Calculated properties

Q: What does MACE-MPA-0 (machine-learned potential) give for L12 TiCo3 (space group Pm-3m) (+1.5% biaxial strain in the (001) plane)?
A: The atomic volume is 11.7 Å³/atom.
In the lab, unstrained TiCo3 (Pm-3m) shows a volume of 11.38 Å³/atom (diffraction).

Task: estimate the hybrid DFT (HSE06) result for BiScLi₂Te₄ (space group P2/m) (with the lattice vectors of Li₂YBiTe₄).
Answer: calculated energy band gap 1.78 eV

Task: estimate the DFT (r2SCAN) result for Al₃NAs₂ (space group I4̄m2).
Answer: calculated direct band gap 0.673 eV

Q: What does PBEsol+D3(BJ) give for CaSnN2 (space group I-42d) (remark: doubtful: it relaxed to a cell whose proportions differ from the given one's by over 8%)?
A: The atomic volume is 15.0 Å³/atom.